Simulation summary

Within HISS+SOC, the (100) surface of tetragonal BaMg2As2 (barium magnesium arsenide) [I4/mmm] (8.6 Å thick film) is found to have a calculated direct band gap of 1.126 eV.
The (010) surface of monoclinic Ba2SrAl2As4 (barium strontium aluminum arsenide) [C2/m] (4.2 Å thick film) was studied in HSE12s, where its calculated direct band gap equals 1.774 eV.
The (010) surface of NaLiZnSe2 [C2/m] (4.0 Å film) was studied in HSE12+SOC, where its calculated direct band gap equals 3.630 eV.
A sheet of monoclinic Ge1 O3 Sn1 [P21/c] (2-layer slab) was studied in HSE06 hybrid DFT, where its calculated direct band gap equals 3.118 eV and its hole eff. mass (directional harmonic avg.) equals 1.029 m₀.
In experiments on bulk Ge1 S1 (Pnma), the smallest direct gap is 1.6 eV (single crystal, room-temperature absorption). Within HSEsol, a sheet of trigonal Ge1 S1 [P3m1] (2-layer slab) is found to have a calculated direct band gap of 2.496 eV.
the (11-20) trigonal Al2 Ge2 O8 Sr1 surface [P-3] (8.0 Å thick film) was studied in HSE06 hybrid DFT, where its calculated direct band gap equals 3.366 eV.
The (010) surface of monoclinic SrCa5Se6 (strontium calcium selenide) [C2/m] (18.9 Å thick film) was studied in HISS, where its calculated direct band gap equals 3.028 eV.
Within GW (G₀W₀@r²SCAN), trigonal Pd3V2S8 (palladium vanadium sulfide) [P-3m1] is found to have a calculated direct band gap of 2.450 eV.